Simulation summary

With PBE, we obtain for Nb$_{2}$Ta$_{2}$TiN$_{5}$ (No. 12) ((001) biaxial strain, ε = -1%) a volume of 10.5 Å³ per atom.
Calculations on YLuAlN3 (Imm2) (at 4 GPa) with PBEsol yield a lattice constant a of 3.186 Å, a lattice constant b of 4.668 Å, a lattice constant c of 9.545 Å, a density of 7.789 g/cm³, a mean distance to the nearest neighbour of 2.186 Å and a mean distance from the Lu site to its 6 nearest neighbours of 2.304 Å.
Calculations on CaAu2ZrSe4 (I-4m2) with PET-OMAD-S (machine-learned potential) yield a volume of 22.9 Å³ per atom.
Calculations on Ti$_{4}$CuLiS$_{8}$ (No. 216) (under uniaxial strain of +2% in the [111] direction) with r2SCAN yield an energy relative to the unstrained cell of 2.289 meV/atom and a uniaxial stress, positive in tension of 2.051 GPa.
Calculations on ZnSiO$_{3}$ ilmenite with PBEsol yield a density of 5.214 g/cm³, a mean distance to the nearest neighbour of 1.817 Å, a lattice constant a of 4.761 Å, a lattice constant c of 13.77 Å and a shortest distance from Zn to another atom of 1.973 Å. In the lab, it shows a density of 5.253 g/cm³ (ilmenite, X-ray density, powder X-ray diffraction) and a = 4.746, c = 13.757 Å (ilmenite).
Calculations on PtNiSi2 (Pmn21) with r2SCAN yield a density of states within about 0.2 eV of the Fermi level of 0.247 states/eV per atom.
Calculations on YScAl2N4 (P2/m) (-1% biaxial strain in the (001) plane) with LDA yield an energy relative to the unstrained cell of 3.620 meV/atom and a mean in-plane stress, positive in tension of -5.515 GPa.
Calculations on SmTe (No. 194) (atoms initially in the NiAs-type arrangement) with LDA yield a magnetic moment of 2.99 μB per atom.
Calculations on ordered Si$_{0.5}$Sn$_{0.5}$ (No. 186) (under uniaxial strain of -1% in the [1$\bar{1}$00] direction) with PET-MAD-S 1.6 (machine-learned potential) (remark: without LO-TO splitting) yield a highest zone-center phonon of 341 cm⁻¹.
Calculations on 2H-CuInO2 (P63/mmc) with MACE-MPA-0 (machine-learned potential) yield a volume of 14.4 Å³ per atom. As measured, CuInO2 (R-3m) has a volume of 13.60 Å³/atom (diffraction).
With PET-OMat-S (machine-learned potential), we obtain for Sn3MoSe6Te2 (Pm) (remark: doubtful: it includes the strain energy of another functional's geometry) a formation energy of -0.20 eV per atom.
With LDA, we obtain for Sr$_{3}$Si$_{2}$P$_{4}$ (No. 15) (at the lattice parameters of Sr$_{3}$Si$_{2}$As$_{4}$) a hole mass (harmonic mean over directions) of 1.406 m_e.
Calculations on In$_{3}$Cu (No. 71) with LDA yield a density of states within about 0.2 eV of the Fermi level of 0.379 states/eV per atom.
Calculations on AlRhLi$_{2}$ (No. 216) (uniaxial [110] strain of +3.6%, laterally clamped) with r2SCAN (remark: doubtful) yield an energy relative to the unstrained cell of 7.732 meV/atom.
With PBE, we obtain for a sheet of Mo3ReS8 (+1% biaxial strain in its plane) a work function of 4.29 eV.
With SevenNet-l3i5+D3(BJ) (machine-learned potential), we obtain for HfSnS4 (P2/m) (+3% biaxial strain in the (100) plane, other dimensions held) an energy relative to the unstrained cell of 17.95 meV/atom and a mean in-plane stress, positive in tension of 4.021 GPa.
Calculations on AlTaO4 (P-4m2) with RPBE yield a volume of 10.2 Å³ per atom. In the lab, AlTaO4 (C2/m) shows a volume of 11.73 Å³/atom (diffraction).
With PBEsol, we obtain for NiPt (Imm2) a volume of 12.9 Å³ per atom.
Calculations on Sn$_{8}$AgNi (No. 21) with SevenNet-l3i5 (machine-learned potential) yield a bulk modulus of 42 GPa.
Calculations on ordered PbS$_{0.25}$Se$_{0.75}$ (No. 25) with GLLB-SC (remark: doubtful) yield an electron effective mass of 0.18 electron masses.
Calculations on Ru2GeSi (P21) (-2% biaxial strain in the (001) plane) with SevenNet-l3i5+D3(BJ) (machine-learned potential) yield a volume of 13.4 Å³ per atom.
With PW91, we obtain for LuCaBaAsO$_{6}$ (No. 216) (remark: doubtful: it includes the strain energy of another functional's geometry) a formation energy of -2.67 eV per atom.
Calculations on an isolated sheet of Sn$_{2}$MgO$_{3}$ (+4% uniaxial strain along the shortest lattice vector) with HSE06@PBE yield a theoretical band gap of 3.23 eV.
Calculations on Ga3Al3NP5 (Cm) with GFN1-xTB (tight binding) yield a lowest optical phonon at the zone centre (negative if imaginary) of 74.41 cm⁻¹.
With r2SCAN+rVV10, we obtain for HFeO2 (C2/c) (remark: doubtful: it includes the strain energy of another functional's geometry) a formation energy of -1.44 eV per atom. Measurements on HFeO2 (goethite, Pnma) find a formation enthalpy of -558.1 kJ/mol, or -1.446 eV/atom (298 K).
Calculations on NiCo$_{2}$Fe$_{2}$ (No. 160) (under uniaxial strain of -1.5% in the [11$\bar{2}$0] direction) with SevenNet-l3i5 (machine-learned potential) yield an energy relative to the unstrained cell of 2.061 meV/atom and a uniaxial stress, positive in tension of -4.062 GPa.
Calculations on ordered Sn$_{0.75}$Ge$_{0.25}$O$_{2}$ (No. 3) with PBEsol yield an electron effective mass of 0.17 electron masses.
With PBEsol, we obtain for an isolated sheet of Ni$_{2}$FeCl$_{6}$ a formation energy of -0.69 eV per atom.
With PET-OMat-S (machine-learned potential), we obtain for Pd$_{2}$Co$_{2}$Si$_{3}$Ge (No. 6) a bulk modulus of 159 GPa.
Calculations on ZnCa$_{4}$O$_{5}$ (No. 139) with PBE yield a formation energy of -2.57 eV per atom.
Calculations on rhombohedral B4C (R-3m) with HSE06 yield a theoretical band gap of 2.55 eV. In experiments on it, the band gap is 2.0 eV (icosahedral).
With PBEsol, we obtain for luzonite-type In$_{0.75}$Ga$_{0.25}$As (No. 215) ((001) biaxial strain, ε = +3%) an energy relative to the unstrained cell of 10.51 meV/atom and a mean in-plane stress, positive in tension of 2.173 GPa.